r2SCAN+rVV10 run on Li₂Si₆O₁₃ (space group Cc) finished: cell volume per atom = 13.5 Å³/atom
r2SCAN+rVV10 run on WSi₂As₂P₂ (space group R3m) finished: cell volume per atom = 19.9 Å³/atom
HSE run on defect chalcopyrite In₂HgSe₄ finished: theoretical minimum direct band gap = 1.49 eV, density ρ = 5.97 g cm⁻³, ΔE vs. competing phases = -28 meV per atom; vs experiment: band gap 1.45 eV, density 6.2 g/cm³
r2SCAN, from the optical spectrum run on Li8AlN (space group P3m1) finished: Drude plasma frequency = 5.30 eV